Calculated properties

Calculations on Ru2FeV [Fm-3m] (on the lattice of Ru2FeSn) with PBEsol yield a calculated band gap of 0.00 eV.
Calculations on Na6SiWO8 [P2] ((100)-plane biaxial strain: +0.5%) with PBEsol yield a maximum first-shell bond length around tungsten of 1.879 Å and an ε⊥ (normal to the (100) plane) of -0.257 %.
With PBE0@PBE, we obtain for Mg2GeSiN4 [P21] ((010)-plane biaxial strain: -1%) a calculated band gap of 5.70 eV.
With PBE, we obtain for Fe4Ni [R-3m] (P = 4.5 GPa) a volume per atom of 10.7 A^3/atom.
With MACE-MPA-0 (machine-learned potential), we obtain for Hf3SiO8 [Cmmm] a volume per atom of 11.4 A^3/atom.
With PBE, we obtain for beta-CoGa a total magnetic moment per atom of 0.04 μB/atom.
Calculations on ZnGeP2 (zinc germanium diphosphide) [Pna21] with PBE yield an electron effective mass m* of 0.36 m0.
With PBE, we obtain for rock salt strontium monosulfide a mean high-frequency relative permittivity of 4.651, a static refractive index n(0) averaged over directions of 2.156 and a birefringence Δn (ne − no) of 0.000. As measured, it has an electronic permittivity of 4.36 (rock-salt) and a refractive index of 2.11 (at 590 nm).
Calculations on PbSnS2 [Pmn21] with HSE06@PBE yield a calculated band gap of 1.65 eV. Measurements on PbSnS2 (Pnma) find an optical gap of 1.05 eV.
With PBEsol, we obtain for TiCrSb2 [P-3m1] a Fermi-surface average of vF of 2.315 10⁵ m/s and a highest spin magnetic moment among all atomic sites of 2.421 Bohr magnetons.
Calculations on Hf3NbN4 [C2/m] ((010)-plane biaxial strain: +1.2%) with PBEsol yield a maximum first-shell bond length around nitrogen of 2.319 Å and an ε⊥ (normal to the (010) plane) of -0.795 %.
With PET-MAD-S 1.6 (machine-learned potential), we obtain for rock-salt SrSe [Fm-3m] (+1% biaxial strain in the (001) plane) a volume per atom of 31.3 A^3/atom. In the lab, unstrained SrSe (Fm-3m) shows a volume of 30.23 Å³/atom (diffraction).
With GFN1-xTB (tight binding), we obtain for Ag3CuCl4 [R-3m] a volume per atom of 20.2 A^3/atom.
With revPBE, we obtain for Cu2ZnSnS4 (copper zinc tin sulphide) [I-4] a volume per atom of 21.4 A^3/atom. Measurements on it find a volume of 20.02 Å³/atom (293 K, diffraction).
Calculations on Pb2Ge2Se3Te3 [Cm] ((001)-plane biaxial strain: +3%) with rVV10 yield an average DOS within approximately ±0.2 eV of the Fermi level of 0.602 states/eV per atom, a strain energy of 5.107 meV atom⁻¹ and a mean in-plane stress (negative in compression) of 0.886 GPa.
Calculations on Al2TaNbO8 [Cm] (+1.5% biaxial strain in the (001) plane) with PBE yield a calculated band gap of 3.61 eV.